First-principles data

MoZnF₆ in R3̄; r²SCAN+U; calculated bandgap: 1.90 eV
Fe₂K₄O₅ in P2₁/c; r²SCAN+U; calculated bandgap: 3.29 eV
VRbCl₃ in P6₃/mmc; r²SCAN+U+rVV10; calculated bandgap: 3.34 eV
NiMgF₆ in R3̄; r²SCAN+U; calculated bandgap: 2.48 eV
AgMo6Se8 in R-3; DFT-r2SCAN; calculated bandgap: 0.00 eV [experiment: band gap = 0 eV (Chevrel phase, a metal, no gap)]
SrTiB₂O₆ in R3̄; DFT-r2SCAN; calculated bandgap: 3.48 eV
MoO3 in Pc; DFT-r2SCAN; calculated bandgap: 2.60 eV [experiment: MoO3 (Pnma): band gap = 2.8 eV (powder, diffuse reflectance)]
ordered Hg₀.₅Cd₀.₅Te₀.₅S₀.₅ in R3m; r²SCAN+rVV10; calculated bandgap: 0.00 eV
Cr₂CuO₆ in P1̄; r²SCAN+U; calculated bandgap: 0.39 eV
Ta₂Ca₄O₉ in P3̄c1; DFT-r2SCAN; calculated bandgap: 5.09 eV
SrCs₄I₆ in R3̄c; r²SCAN+rVV10; calculated bandgap: 4.42 eV
Y₄N₂S₃ in C2/m; DFT-r2SCAN; calculated bandgap: 1.74 eV